Computed values

At the LAK level, ZnNaP (P4/nmm) shows a calculated band gap of 1.58 eV.

At the hybrid DFT (HSE06) level, HgKP (P6̄m2) shows a calculated band gap of 0.00 eV.

According to DD-r2SCANH with spin-orbit coupling, SnO (tin monoxide) (Pmn2₁) has a calculated band gap of 2.42 eV. Experimentally, SnO (P4/nmm) has a band gap of 0.7 eV.

According to hybrid DFT (HSE06), ordered Hf₀.₅Zr₀.₅SeS (P3m1) has a calculated band gap of 1.32 eV.

At the r2SCAN+rVV10 level, CuBa₂F₆ (Cmce) shows a calculated band gap of 1.39 eV.

At the DFT (r2SCAN) level, MnTiO₅P (C2/c) shows a calculated band gap of 0.73 eV.

According to r2SCAN+U, FeVO₄ (iron vanadate) (Imma) has a calculated band gap of 1.77 eV. In the lab, FeVO4 (phase I, P-1) shows a band gap of 2.1 eV.

According to hybrid DFT (HSE06), CsHgSbS3 (Cmc21) has a calculated band gap of 2.10 eV.

According to DFT (r2SCAN), Sn₂RhCa (Cmcm) has a calculated band gap of 0.00 eV.

According to DFT (r2SCAN), FeNa₂O₃ (C2) has a calculated band gap of 0.61 eV.

According to r2SCAN+rVV10, Pb₂CaBr₆ (R3̄m) has a calculated band gap of 3.03 eV.

At the r2SCAN+rVV10 level, YBiUO6 (P3m1) shows a calculated band gap of 1.92 eV.